## Ta2WRu in P4/mmm, -3% uniaxial strain along [110]
DFT (PBEsol) results
density of states within about 0.2 eV of the Fermi level: 0.431 states/eV per atom
energy relative to the unstrained cell: 13.22 meV/atom
uniaxial stress, positive in tension: -8.793 GPa

## Ag2PdSnO4 in I-4m2, #119
DFT (PBEsol) results
density of states within about 0.2 eV of the Fermi level: 0.315 states/eV per atom

## tetragonal Bi2Pd
DFT (PBEsol) results
density of states within about 0.2 eV of the Fermi level: 0.412 states/eV per atom
mean Fermi velocity: 8.641 10⁵ m/s

## BeSnCTe in I212121, #24
r2SCAN meta-GGA results
remark: doubtful
density of states within about 0.2 eV of the Fermi level: 0.102 states/eV per atom

## Cu2Te in Fm-3m
DFT (PBEsol) results
density of states within about 0.2 eV of the Fermi level: 0.057 states/eV per atom

## Re2FeCu in Pmm2, -1.2% uniaxial strain along [001]
DFT (PBE) results
density of states within about 0.2 eV of the Fermi level: 0.763 states/eV per atom
mean Fermi velocity: 3.717 10⁵ m/s
spin polarisation near the Fermi level: -7.33 %
largest spin moment on one atom: 1.638 μB
energy relative to the unstrained cell: 1.799 meV/atom
uniaxial stress, positive in tension: -3.615 GPa

## NbWTe4 in P-6m2, #187, uniaxially strained by +3.6% along [1-100]
DFT (PBE) results
density of states within about 0.2 eV of the Fermi level: 0.555 states/eV per atom

## NaAgSe in Pmmm, at 15 GPa
MS2 results
density of states within about 0.2 eV of the Fermi level: 0.277 states/eV per atom

## ordered HgS0.5Te0.5 in R3m, #160, keeping the Cd2STe lattice
DFT (PBEsol) results
density of states within about 0.2 eV of the Fermi level: 0.083 states/eV per atom

## VNbO4 in Cmmm, #65, (001) biaxial strain, ε∥ = +1.6%, ε⊥ = 0
DFT (PBEsol) results
density of states within about 0.2 eV of the Fermi level: 0.541 states/eV per atom
spin polarisation near the Fermi level: 81.31 %
largest spin moment on one atom: 1.506 μB
energy relative to the unstrained cell: 7.953 meV/atom
mean in-plane stress, positive in tension: 7.633 GPa

## ordered W0.5Mo0.5 in Cmme, #67, (001) biaxial strain, ε = +0.75%
PW91 results
density of states within about 0.2 eV of the Fermi level: 0.562 states/eV per atom
mean Fermi velocity: 7.341 10⁵ m/s

## Ti2HfMoC4 in C2/m, -1.2% uniaxial strain along [010]
DFT (PBEsol) results
density of states within about 0.2 eV of the Fermi level: 0.329 states/eV per atom
energy relative to the unstrained cell: 2.353 meV/atom
uniaxial stress, positive in tension: -5.786 GPa

## WVN2 in Imm2, #44
DFT (PBE) results
density of states within about 0.2 eV of the Fermi level: 0.497 states/eV per atom
mean Fermi velocity: 4.031 10⁵ m/s

## VPd5Br2, 2D sheet
DFT (PBEsol) results
density of states within about 0.2 eV of the Fermi level: 0.815 states/eV per atom
spin polarisation near the Fermi level: 60.13 %
largest spin moment on one atom: 0.950 μB

## Co2PI in R-3m, #166
DFT-LDA results
density of states within about 0.2 eV of the Fermi level: 0.722 states/eV per atom
mean Fermi velocity: 2.606 10⁵ m/s

## cubic perovskite BaRuO3 in Pm-3m
DFT (PBE) results
density of states within about 0.2 eV of the Fermi level: 0.494 states/eV per atom
spin polarisation near the Fermi level: -2.60 %

## Re3Ir in I4/mmm, #139, (001) biaxial strain, ε = -1%
DFT (PBEsol) results
density of states within about 0.2 eV of the Fermi level: 0.723 states/eV per atom
mean Fermi velocity: 5.816 10⁵ m/s
energy relative to the unstrained cell: 6.432 meV/atom
mean in-plane stress, positive in tension: -7.362 GPa

## TiPdZn2 in Fm-3m, #225, uniaxially strained by +2.4% along [110]
LAK results
density of states within about 0.2 eV of the Fermi level: 0.457 states/eV per atom
mean Fermi velocity: 3.225 10⁵ m/s

## Ir2PtNiGe4 in Pm, #6
optB88-vdW results
density of states within about 0.2 eV of the Fermi level: 0.225 states/eV per atom

## H2TaBiS6 in R3, on the lattice of H2TaNbS6
DFT-LDA results
density of states within about 0.2 eV of the Fermi level: 0.456 states/eV per atom

## FePt2Ni in Pmmm, #47, +2.4% strain along [001], no Poisson relaxation
DFT (PBE) results
density of states within about 0.2 eV of the Fermi level: 1.013 states/eV per atom
mean Fermi velocity: 3.180 10⁵ m/s
spin polarisation near the Fermi level: -47.10 %
largest spin moment on one atom: 3.093 μB

## AlVO3 in Pm-3m, #221
DFT (PBEsol) results
density of states within about 0.2 eV of the Fermi level: 0.554 states/eV per atom
spin polarisation near the Fermi level: 100 %
shear modulus (Hill average): 112.8 GPa
Young's modulus (Hill average): 286.6 GPa
elastic constant C11: 407.4 GPa
elastic constant C12: 108.5 GPa

## L10 NiFe in P4/mmm, #123, (001) biaxial strain, ε = +2.4%
DFT (PBEsol) results
density of states within about 0.2 eV of the Fermi level: 0.657 states/eV per atom
mean Fermi velocity: 4.518 10⁵ m/s
spin polarisation near the Fermi level: -48.07 %
largest spin moment on one atom: 2.600 μB
energy relative to the unstrained cell: 10.23 meV/atom
mean in-plane stress, positive in tension: 5.997 GPa
expt.: unstrained NiFe (alloy, Fm-3m): ordered moment = 2.6 μB (for Fe, neutron diffuse scattering)

## HfVO4 in I-4m2, #119, initial structure: F222
DFT (PBEsol) results
density of states within about 0.2 eV of the Fermi level: 0.553 states/eV per atom
spin polarisation near the Fermi level: 94.30 %
largest spin moment on one atom: 0.996 μB
energy relative to the I-4m2 structure: 0.16 meV/atom

## GeSiCSn in P3m1, #156
optB88-vdW results
density of states within about 0.2 eV of the Fermi level: 0.212 states/eV per atom

## AgO (silver(II) oxide) in P42/mmc, #131
DFT (PBE) results
density of states within about 0.2 eV of the Fermi level: 0.431 states/eV per atom
mean Fermi velocity: 3.669 10⁵ m/s

## ThCr2Si2-type BaPd2As2
RPBE results
density of states within about 0.2 eV of the Fermi level: 0.480 states/eV per atom

## ordered Hf0.25Zr0.75C in C2/m, #12, (010) biaxial strain, ε = +1.5%
RPBE results
remark: doubtful: the k-mesh, or the interpolation on it, may be too coarse
density of states within about 0.2 eV of the Fermi level: 0.150 states/eV per atom

## CdMnBi2 in P4/nmm, #129
DFT (PBEsol) results
remark: not the ground state
density of states within about 0.2 eV of the Fermi level: 0.709 states/eV per atom
spin polarisation near the Fermi level: -37.69 %
largest spin moment on one atom: 3.521 μB

## AuCd3 in Pm-3m, #221, (001) biaxial strain, ε = -1.6%
DFT (PBEsol) results
density of states within about 0.2 eV of the Fermi level: 0.283 states/eV per atom
energy relative to the unstrained cell: 2.767 meV/atom
mean in-plane stress, positive in tension: -1.486 GPa

## VMoN2 in P-6m2, #187, keeping the TiMoN2 lattice
DFT (PBE) results
density of states within about 0.2 eV of the Fermi level: 0.506 states/eV per atom
mean Fermi velocity: 3.978 10⁵ m/s

## Ni (nickel)
DFT (PBEsol) results
density of states within about 0.2 eV of the Fermi level: 1.721 states/eV per atom
mean Fermi velocity: 2.774 10⁵ m/s
spin polarisation near the Fermi level: -79.17 %
largest spin moment on one atom: 0.654 μB
expt.: ordered moment = 0.6 μB (fcc, for Ni, 0 K, neutron diffraction)